Calculated properties

Br5 Ca1 Cl1 Pb2 (Cm) by hybrid DFT (HSE06) -> calculated min. direct gap 4.359 eV
MgCd7S8 (P3m1) by PET-OMat-S (machine-learned potential) (remark: without LO-TO splitting) -> ω_max(Γ) 317 cm⁻¹
KRhSe2 (R3m), -1.5% biaxial strain in the (0001) plane by PET-OMAD-S (machine-learned potential) -> strain-induced change in total energy 4.014 meV per atom, average in-plane stress (tensile positive) -1.899 GPa
half-Heusler TiFeTe by DFT (PBEsol) -> arithmetic mean of the Voigt and Reuss shear moduli 80.53 GPa, Young's modulus (Voigt–Reuss–Hill average) 207.5 GPa, elastic stiffness c11 301.3 GPa, elastic stiffness c12 94.19 GPa, elastic stiffness c44 68.01 GPa
Co1 Ga1 Sn1 (F-43m) by hybrid DFT (HSE06) -> calculated VBM–CBM gap 0.00 eV
Br3 Te1 (Cm), at 1.5 GPa by HSE06+D3 (remark: without LO-TO splitting) -> ω_max(Γ) 240 cm⁻¹
Mo1 N3 Ta1 W1 (R3) by DFT (PBEsol) -> density of states N(E) averaged over approximately EF ± 0.2 eV 0.477 states/eV per atom, arithmetic mean of the Voigt and Reuss shear moduli 202.6 GPa, Young's modulus (Voigt–Reuss–Hill average) 516.2 GPa, elastic stiffness c11 656.6 GPa, elastic stiffness c12 199.6 GPa, elastic stiffness c13 237.2 GPa
iridium diboride (IrB2) (Pmmn) by RPA@r²SCAN -> E_f -0.05 eV/atom
2H-silicon carbide, -4.5% [0001] uniaxial strain by DFT (PBEsol) -> lowest optical phonon frequency at Γ (imaginary shown as negative) 250.4 cm⁻¹, one-third of the trace of the high-frequency dielectric tensor 7.042, long-wavelength refractive index n∞ averaged over polarisation directions 2.654, birefringence (ne − no) 0.029 [observed: unstrained SiC (2H, P63mc): refractive index = 2.6686 (at 500 nm); unstrained SiC (P63mc): electronic permittivity = 6.84 (along c, long-wavelength limit of Cauchy fit to measured indices); unstrained SiC (hexagonal (synthetic moissanite), P63mc): size of the birefringence = 0.043 (single crystal, at 589 nm)]
Cu2Sb-type MnAlGe (P4/nmm), -1% uniaxial strain along [001] by SevenNet-0 (machine-learned potential) -> lowest optical phonon frequency at Γ (imaginary shown as negative) 87.45 cm⁻¹
Br1 K1 O6 Pd1 (P312) by DFT (LDA) -> elastic stiffness c33 62.73 GPa, elastic stiffness c44 19.98 GPa, ν_VRH 0.292, longitudinal sound velocity vl (polycrystalline) 5.122 km s⁻¹, isotropic aggregate VS 2.776 km s⁻¹, Debye temperature from elastic constants 385.3 K
In4PN2Sb (P-4m2) by DFT (PBEsol) -> E_f 0.16 eV/atom